Calculated properties

| Compound | Space group | Case | expt. | Method | Work function [eV] |
|---|---|---|---|---|---|
| NbSe$_{2}$ | P6$_{3}$/mmc | nanosheet, number of layers: 1 | NbSe2 (P63/mmc): work function 5.9 eV | PBE+D3(BJ) | 5.5 |
| CoAg | P-6m2 | (11-20) surface, 9.3 Å film | - | DFT (r2SCAN) | 4.2 |
| Sc$_{4}$InN$_{5}$ | C2/m | (100) surface, 18.4-Å-thick slab | - | DFT (LDA) | 3.7 |
| HfPtSi$_{2}$ | Pmn2$_{1}$ | (100) surface, 8.2-Å-thick slab | - | DFT (PBE) | 4.2 |